With r2SCAN+U, we obtain for Fe3CaO5 (Cmcm) a calculated direct band gap of 1.51 eV.
Calculations on ZnBa3O4 (Pnma) with HSE06 yield a calculated direct band gap of 3.11 eV.
With HSE06, we obtain for Zn5Te4S (Imm2) a calculated direct band gap of 2.00 eV.
With HSE06, we obtain for thortveitite-type cadmium diarsenate (C2/m) a calculated direct band gap of 4.18 eV and a calculated SOC-corrected band gap of 3.69 eV.
With r2SCAN+rVV10, we obtain for Sb2Te2S (Pnma) a calculated direct band gap of 0.64 eV.
With HSE06, we obtain for WLu2O6 (P2/c) a calculated direct band gap of 4.81 eV, a calculated SOC-corrected band gap of 4.73 eV, a calculated density of 9.70 g/cc and an energy relative to competing phases of -13 meV atom⁻¹.
With r2SCANh, we obtain for BaCu2GeSe4 (P3121) a calculated direct band gap of 1.56 eV, a calculated density of 5.43 g/cc and an energy relative to competing phases of -18 meV atom⁻¹. Measurements on it find a band gap of 1.88 eV (powder). Measurements on BaCu2GeSe4 (trigonal, P31) find a density of 5.451 g/cm³ (from X-ray cell).
Calculations on BaPbO3 (Imma) with HSEsol yield a calculated direct band gap of 0.61 eV, a calculated SOC-corrected band gap of 0.59 eV, a calculated density of 8.63 g/cc and an energy relative to competing phases of -27 meV atom⁻¹. Experiment gives BaPbO3 (perovskite, Pm-3m) a density of 8.3 g/cm³.
With HSE06, we obtain for Hg2CdSe3 (Cc) a calculated direct band gap of 0.34 eV, a calculated SOC-corrected band gap of 0.22 eV, a calculated density of 7.09 g/cc and an energy relative to competing phases of 3 meV atom⁻¹.
Calculations on Cd2MgSe3 (Imm2) with HSE06 yield a calculated direct band gap of 2.11 eV, a calculated density of 4.80 g/cc and an energy relative to competing phases of 3 meV atom⁻¹.
With r2SCAN, we obtain for InCsO2 (P6_3/mmc) a calculated direct band gap of 2.72 eV.
Calculations on Ga4GeSb2Te (I-4) with HSE06 yield a calculated direct band gap of 1.00 eV.
Calculations on TaLaCa2O6 (Pc) with HSE06 yield a calculated direct band gap of 5.96 eV, a calculated SOC-corrected band gap of 5.76 eV, a calculated density of 6.04 g/cc and an energy relative to competing phases of -10 meV atom⁻¹.
Calculations on Zn3CdS4 (I-42m) with HSE06 yield a calculated direct band gap of 2.99 eV. Experiment gives Cd0.25Zn0.75S (alloy, P63mc) a band gap of 3.2 eV (film, optical absorption).
Calculations on Re2SeS3 (P-1) with HSE06 yield a calculated direct band gap of 1.69 eV.
Calculations on GaEr3S6 (Cmc2_1) with HSE06 (remark: 4f levels left out) yield a calculated direct band gap of 3.06 eV. In the lab, GaEr3S6 (Cmc21) shows a band gap of 3.08 eV (powder, optical absorption edge).